Computed values

Cs2Li4Mo3O12 (space group P1, no. 1), compare: elements
functional: DFT (PBE)
volume per atom (PBE): 19.65 Å³/atom
PBE formation energy: -2.182 eV/atom

KTaO3 (space group Ima2), compare: structure
functional: DFT (PBE)
volume per atom (PBE): 15.99 Å³/atom
PBE formation energy: -2.617 eV/atom
observed: KTaO3 (Pm-3m): volume 12.69 Å³/atom (298 K, diffraction); KTaO3 (perovskite, Pm-3m): formation enthalpy -1408 kJ/mol (powder, calorimetry)

BePt(CN)2 (space group R3m, no. 160), compare: mixture
functional: DFT (PBE)
volume per atom (PBE): 10.83 Å³/atom
PBE formation energy: 0.013 eV/atom

lead zirconate (space group R3c, no. 161), compare: mixture
functional: DFT (PBE)
volume per atom (PBE): 14.83 Å³/atom
PBE formation energy: -2.469 eV/atom
observed: PbZrO3 (Pbam): volume 14.27 Å³/atom (100 K, diffraction)

ZrCuSiP (space group P4/nmm), compare: mixture
functional: DFT (PBE)
volume per atom (PBE): 15.33 Å³/atom
PBE formation energy: -0.743 eV/atom

BePO3F (space group R3), compare: mixture
functional: DFT (PBE)
volume per atom (PBE): 18.06 Å³/atom
PBE formation energy: -2.523 eV/atom

bismuth copper oxytelluride (space group P4/nmm, no. 129), compare: mixture
functional: DFT (PBE)
volume per atom (PBE): 20.05 Å³/atom
PBE formation energy: -0.542 eV/atom

ε-ZrH2 (space group I4/mmm), compare: elements
functional: DFT (PBE)
volume per atom (PBE): 9.20 Å³/atom
PBE formation energy: -0.575 eV/atom
observed: volume 9.25 Å³/atom (diffraction), formation enthalpy -169 kJ/mol (single crystal, 298 K)

NbNi5Te2 (space group I4/mmm, no. 139), compare: mixture
functional: DFT (PBE)
volume per atom (PBE): 17.09 Å³/atom
PBE formation energy: -0.244 eV/atom

rock-salt TiN (space group Fm-3m), compare: elements
functional: DFT (PBE)
volume per atom (PBE): 9.57 Å³/atom
PBE formation energy: -1.714 eV/atom
observed: volume 9.49 Å³/atom (diffraction), formation enthalpy -337.86 kJ/mol (298 K)

KPbF3 (space group R3c), compare: mixture
functional: DFT (PBE)
volume per atom (PBE): 20.85 Å³/atom
PBE formation energy: -2.513 eV/atom

KCaO6(O2) (space group I-4c2, no. 120), compare: mixture
functional: DFT (PBE)
volume per atom (PBE): 18.09 Å³/atom
PBE formation energy: -0.780 eV/atom
maximum atomic magnetic moment (PBE): 0.29 μB

CsGeF3 (space group R3m, no. 160), compare: mixture
functional: DFT (PBE)
volume per atom (PBE): 22.85 Å³/atom
PBE formation energy: -2.458 eV/atom

Cd(OH)Cl·4H2O (space group P1, no. 1), compare: mixture
functional: DFT (PBE)
volume per atom (PBE): 10.49 Å³/atom
PBE formation energy: -1.020 eV/atom

TaZn3 (space group Pm-3m, no. 221), compare: unasked
functional: DFT (PBE)
volume per atom (PBE): 15.13 Å³/atom
PBE formation energy: -0.067 eV/atom

radium azide (space group C2/c, no. 15), compare: mixture
functional: DFT (PBE)
volume per atom (PBE): 19.93 Å³/atom
PBE formation energy: -0.106 eV/atom

K3O(N3) (space group P4/mbm, no. 127), compare: mixture
functional: DFT (PBE)
volume per atom (PBE): 21.98 Å³/atom
PBE formation energy: -0.498 eV/atom

Na2ZnSnS4 (space group I-4, no. 82), compare: mixture
functional: DFT (PBE)
volume per atom (PBE): 25.55 Å³/atom
PBE formation energy: -0.842 eV/atom

LiTlO2 (space group I4_1/amd, no. 141), compare: structure
functional: DFT (PBE)
volume per atom (PBE): 12.48 Å³/atom
PBE formation energy: -1.080 eV/atom

LaAuAl (space group Imm2, no. 44), compare: elements
functional: DFT (PBE)
volume per atom (PBE): 23.82 Å³/atom
PBE formation energy: -0.762 eV/atom

Ti2MoSi6 (space group C222, no. 21), compare: mixture
functional: DFT (PBE)
volume per atom (PBE): 13.93 Å³/atom
PBE formation energy: -0.543 eV/atom

elpasolite Na2LiAlH6, compare: elements
functional: DFT (PBE)
volume per atom (PBE): 9.93 Å³/atom
PBE formation energy: -0.219 eV/atom

Hf9Se (space group P-6m2), compare: mixture
functional: DFT (PBE)
volume per atom (PBE): 22.14 Å³/atom
PBE formation energy: -0.203 eV/atom

Co2IO6 (space group P312, no. 149), compare: mixture
functional: DFT (PBE)
volume per atom (PBE): 10.67 Å³/atom
PBE formation energy: -0.543 eV/atom
maximum atomic magnetic moment (PBE): 2.44 μB

LiMgSbO4 (space group C2/m), compare: mixture
functional: DFT (PBE)
volume per atom (PBE): 10.84 Å³/atom
PBE formation energy: -1.921 eV/atom

C15 CaNi2 (space group Fd-3m, no. 227), compare: unasked
functional: DFT (PBE)
volume per atom (PBE): 15.53 Å³/atom
PBE formation energy: -0.191 eV/atom
maximum atomic magnetic moment (PBE): 0.00 μB

SrPdH3 (space group Pm-3m), compare: elements
functional: DFT (PBE)
volume per atom (PBE): 11.38 Å³/atom
PBE formation energy: -0.513 eV/atom

ZrOsP (space group P-62m, no. 189), compare: mixture
functional: DFT (PBE)
volume per atom (PBE): 15.50 Å³/atom
PBE formation energy: -0.940 eV/atom

Li7Rh (space group Pmna, no. 53), compare: mixture
functional: DFT (PBE)
volume per atom (PBE): 16.00 Å³/atom
PBE formation energy: -0.037 eV/atom

cesium potassium antimonide (space group Fm-3m, no. 225), compare: elements
functional: DFT (PBE)
volume per atom (PBE): 41.91 Å³/atom
PBE formation energy: -0.400 eV/atom